First-principles data

K2SbNbO6 (Pm), +4.5% shear strain between [100] and [010] by SevenNet-l3i5 (machine-learned potential) -> strain energy per atom 7.227 meV per atom, shearing stress 3.887 GPa
intermetallic RhNi3CuAl5 (P4mm) by r2SCAN -> volume 12.3 Å³/atom
ZnGeCSe (I212121), +4.5% biaxial strain in the (100) plane, other dimensions held by PBEsol (remark: doubtful: the gap is so narrow that the bands may be inverted) -> hole conductivity effective mass (directional harmonic mean) 0.086 m_e
intermetallic PtAuRuAl (Pmmm), at 9 GPa by PBE -> calculated band gap 0.00 eV
hexagonal vanadium diboride by PBEsol -> volume 7.7 Å³/atom; vs experimental value: volume 7.93 Å³/atom (295 K, diffraction)
intermetallic Co4NiAl5 (P4/m) by SevenNet-0 (machine-learned potential) -> C44 99.41 GPa
Li2PbAl (P4/mmm) by PBE -> bulk modulus 34 GPa
MgGe2WO5 (P3m1) by rVV10 -> volume 14.5 Å³/atom
2H-tin(IV) sulfide, -1.6% biaxial strain in the (0001) plane by PBE+D3(BJ) -> strain energy per atom 5.636 meV per atom, mean in-plane stress σ∥ (positive = tensile) -2.519 GPa
zinc-blende SnC (F-43m) by MS2 -> volume 16.0 Å³/atom
hexagonal close-packed technetium by MACE-MPA-0 (machine-learned potential) -> bulk modulus 292 GPa; vs experimental value: bulk modulus 281 GPa (hcp, polycrystal, 298 K)
CdZn5S6 (cadmium zinc sulfide) (P3m1) by PBEsol -> hole conductivity effective mass (directional harmonic mean) 0.539 m_e